First-principles data

At the RPBE//r²SCAN+rVV10 level, the reaction S (adatom) + Si (top layer) → S (top layer) + Si (adatom) (incorporation of an adatom) on clean Si(001)-2x1 with its in-plane lattice constant changed by −1.5% (2.29 nm² cell) (remark: not checked against measurements) shows an incorporation energy (negative if favourable) of 0.58 eV. At the DFT-HSE06 level, a self-trapped-hole peroxide center with net charge +2 in amorphous In-Zn mixed oxide ([In]:[Zn] = 1:5) (on atoms within a few Å of an O site at the top of the valence band, originally bonded to Zn at 1.94 Å, Zn at 1.99 Å, Zn at 2.03 Å, Zn at 2.06 Å) (remark: a learned potential made the glass; not checked against measurements, and a related check on crystals missed; one site in one model; includes a lasting rearrangement of the glass) shows a (2+/0) level's depth below the conduction band minimum of 1.61 eV and a (2+/0) level relative to the valence band maximum of 0.57 eV. According to DFT-r2SCAN, an O atom (bonded to 2 In and 2 Zn at 1.98 to 2.18 Å) in amorphous InGaZnO4 (cooled at 270 K/ps) (defect-free, quenched sample 7) (remark: such values missed their lab check; a learned potential made the glass) has a NQCC C_Q for ¹⁷O of 1.91 MHz and an EFG asymmetry parameter η of 0.38. According to ωB97M-V//ωB97X-D3(BJ), the electron-induced dipolar dissociation of gaseous MoOS₂ into S⁻ and MoOS⁺ (remark: not checked against measurements) has a thermochemical threshold at 0 K of 10.18 eV. At the ωB97M-V//PBE0-D3(BJ) level, the gas-phase reaction Al(N(CH3)2)2(CH3) → Al(N(CH3)2)(CH3N)(CH3) + CH3 (remark: not checked against measurements) shows a molar reaction enthalpy at 298 K of 359.7 kJ mol⁻¹. At the PBEsol ΔSCF on r²SCAN+rVV10 geometries level, an O atom (in C12H29HfO4; bonded to C and Hf; one of 3 alike) of reacted Hf(OiPr)4 (turned into C12H29HfO4 (with H from the slab, on O)) on α-cristobalite SiO2(101) with 4.9 single silanols per nm² (coverage 0.61 per nm²) (remark: not checked against measurements; other products may be lower) shows a core-level O 1s binding-energy shift (relative to O bonded to C and Hf in gaseous Hf(OiPr)4) of -0.37 eV. According to PBEsol + Landauer transport, interstitially dissolved C at the 61.9° Σ17 asymmetric boundary between (1 5̄ 5) and (7̄ 1̄ 1) grain faces in bcc Mo (site ranked 54 of 64 from the most stable by a learned potential, 0.71 solute atoms per nm²) (remark: the same calculation in r2SCAN missed its lab check on pure metals' clean boundaries) has a solute-induced increase in specific grain boundary resistance of 0.041 fΩ m², an areal resistance of 0.940 fΩ m², a mean reflection coefficient for electrons arriving from the (1 5̄ 5) grain of 52.7 %, a mean reflection coefficient for electrons arriving from the (7̄ 1̄ 1) grain of 55.1 % and an area-normalized Landauer conductance of 0.5734 ×10¹⁵ S/m². According to B3LYP-D4/C-PCM, the third intermediate in the aqueous cleavage of the Si-O bond of SiF3-OSiF3 (a cluster model of SiO2) by HF2⁻ (3 further explicit waters, etchant at 1 mol/L, associative path; at this point: adduct) has a length of the Si–O bond to the leaving group of 1.667 Å. At the LC-ωPBE-D3(BJ)/SMD//B3LYP-D4 with no outer waters and a literature proton hydration energy level, [TaCl₂(OH)₄]⁻ = [TaOCl₂(OH)₃]²⁻ + H⁺ (aqueous) (remark: the same calculation in ωB97M-V/SMD missed its lab check; the method's mean absolute error on like measurements is 4.1 log units) shows an acidity constant pK_a at 25 °C of 7.7. At the r²SCAN+rVV10 level, the band of the antisymmetric N-C stretch of CH3 bonded to N (mixed with the rock of CH3 bonded to N; 2 modes per cell) at the reacting site after the step Si-H* + HfCp(NMe2)3 → Si-Hf(C5H5)(NMe2)2* + HNMe2 on Si(100)-(2×1):H with one H bonded to each Si of every dimer (1.2 nm² cell) (remark: the product may have lower forms) shows a ν̃_harm of the band's lowest-wavenumber component of 1162 cm^-1 and a ν̃_harm of the band's highest-wavenumber component of 1179 cm^-1. According to DFT-PBEsol, TiN [Fm3̄m, #225] (in tension along [100], other stresses relaxed) (remark: the same calculation in r2SCAN missed its lab check; in r2SCAN an instability sets in before the peak) has a theoretical tensile strength, taken at the first true-stress peak of 35.6 GPa. According to DD-PBE0 on HSE06 geometries, F on C's site in C [Fd-3m] (charge +2, spin 1/2, about C3v symmetry, nucleus: C with 4 C at 1.53 to 1.55 Å, 2.53 Å from the atom with the most spin, mean of 3 alike, the lower in isotropic coupling's size of 2 such) has a ¹³C isotropic hyperfine parameter a_iso of 9.65 MHz, a ¹³C anisotropic hyperfine parameter b (A∥ = a + 2b) of 0.79 MHz and a spin-up minus spin-down electron count in the atom's Voronoi cell of 0.005 electrons. According to r²SCAN+rVV10, trimethylchlorosilane adsorbed on clean MgO(100) (coverage 0.71 per nm², intact) (remark: at best metastable, as a reacted form is lower in r2SCAN+rVV10) has a net Bader charge of the adsorbate of -0.05 e and a change in vacuum level on adsorption of -0.40 eV. At the scalar-relativistic r²SCAN level, a neutral Sc atom interacting with a neutral Nb atom in vacuum (lowest electronic state found, relative to the separate atoms) (remark: not checked against measurements) shows an E_int at R = 1.2 Å of 45.58 eV, an E_int at R = 1.3 Å of 27.59 eV, an E_int at R = 1.4 Å of 15.92 eV, an E_int at R = 1.5 Å of 8.435 eV, an E_int at R = 1.6 Å of 3.800 eV and an E_int at R = 1.8 Å of -0.315 eV. At the DFT-r2SCAN level, orthorhombic Ni₃Sb (axes a < c < b) shows a lattice constant a of 4.245 Å, a b-axis lattice constant of 5.273 Å and a lattice constant c of 4.479 Å. When Ni3Sb (Pmmn) is measured, a = 4.301, b = 5.35, c = 4.526 Å (diffraction, on the paper's own axes). According to DFT-r2SCAN, a vacancy on the Ca sublattice in Al₄Ca [I4/mmm, #139] has an Ω_rel (supercell size: 125 sites) of -2.7 Å^3.